Simulation summary

| formula | space group | case | method | remark | electron affinity [eV] | measured |
|---|---|---|---|---|---|---|
| GeSc2Te4(100) surface | I-4m2 | 5.9 Å film | DFT-PBE | - | 4.20 | - |
| BiSb3Se2Te4 | Cm | two-dimensional (2D) nanosheet, 2 layers | hybrid DFT (HSE06) | doubtful | 4.26 | - |
| beta-Lu2Si2O7(110) surface | - | 10.6 Å film | DFT-PBEsol | - | 2.53 | - |
| BiSbSe3 | R3m | two-dimensional (2D) nanosheet, 3 layers | PBEsol+D3(BJ) | doubtful | 5.12 | - |
| CdHgAsI(11-20) surface | R3m | 4.6 Å film | DFT-PBE | - | 3.56 | - |
| MgO(110) surface | - | 7.5 Å film | PBE+D3(BJ) | - | 2.75 | MgO (Fm-3m): electron affinity 1.2 eV |
| LaSO(110) surface | Cmce | 10.7 Å film | DFT (r2SCAN) | - | 1.60 | - |
| Na2ReI6 | - | two-dimensional (2D) nanosheet | DFT-PBEsol | - | 5.16 | - |
| MgSiN2(11-20) surface | R3m | 7.7 Å film | PBE+D3(BJ) | - | 3.31 | - |
| In2AlP2Sb(010) surface | Imm2 | 4.2 Å film | DFT-PBEsol | - | 3.65 | - |
| CdCl2 | R-3m | two-dimensional (2D) nanosheet, 3 layers | PBEsol+D3(BJ) | - | 4.44 | - |
| Sc2Sb2Se2STe3 | - | two-dimensional (2D) nanosheet | DFT (r2SCAN) | doubtful | 4.61 | - |
| rock-salt BaS(110) surface | Fm-3m | 6.8 Å film | PBE+D3(BJ) | - | 2.34 | BaS (cubic, Fm-3m): electron affinity 0.84 eV (800 K) |
| Al6C3SeS2 | P31m | (10-10) surface, 5.2 Å film | HSEsol | - | 3.44 | - |
| 3R-MoS2 | R3m | two-dimensional (2D) nanosheet, 3 layers | DFT (LDA) | doubtful | 4.30 | MoS2 (P63/mmc): electron affinity 4 eV |
| HfS2 | - | sheet | DFT (LDA) | - | 5.40 | - |
| ordered GaSe0.5S0.5 | - | V_Ga[0] (next to 1 Ga, 2 S and 1 Se) in a sheet, 36-atom cell | HSE06@PBE | doubtful | 5.86 | - |
| monoclinic ZrO2(100) surface | P2_1/c | 15.2 Å film | PBE0@PBE | - | 2.74 | ZrO2 (phase not stated): electron affinity 2.07 eV |
| Janus SnSSe | P3m1 | two-dimensional (2D) nanosheet, 1 layer | DFT (r2SCAN) | doubtful | 5.09 | - |
| InAs | - | (110) slab, about 9 Å thick, with Sb for the outermost As | HSE06@PBE | - | 3.58 | - |
| GeZrO4 | Cmmm | (100) surface, 6.5 Å film | DFT (r2SCAN) | - | 6.05 | - |
| zinc-blende ZnS | F-43m | (110) surface, 15.4 Å film | LAK | - | 3.22 | electron affinity 3.8 eV ((110) face, photoemission ionisation energy minus band gap) |
| AgO4I(110) surface | I-42m | 11.1 Å film | DFT-PBEsol | - | 6.35 | - |
| ordered Sc0.5Al0.5N(110) surface | P4/mmm | 12.9 Å film | DFT (r2SCAN) | - | 2.13 | - |
| MgGeO3 | - | (100) slab, about 11 Å thick (on the ordered crystal's own axes) | DFT-PBEsol | - | 4.59 | - |
| Sc2S3 | C2/m | (010) surface, 16.4 Å film | DFT-PBEsol | - | 4.41 | - |
| ordered Ge0.5Si0.5O2(110) surface | C222_1 | 15.2 Å film | PBE0@PBE | - | 3.45 | - |
| HfSSe | P3m1 | two-dimensional (2D) nanosheet, 2 layers | DFT-PBE | - | 5.03 | - |
| GaNbC2(10-10) surface | P6_3mc | 11.9 Å film | DFT-PBE | - | 3.41 | - |
| GeAsSe | Pnna | sheet, 1 layer | PBEsol+D3(BJ) | - | 3.47 | - |
| ordered W0.5Mo0.5S2 | Pmmn | two-dimensional (2D) nanosheet, 1 layer | rev-vdW-DF2 | - | 4.26 | - |
| W2Mo2Se6TeS | - | two-dimensional (2D) nanosheet | optB86b-vdW | doubtful | 4.01 | - |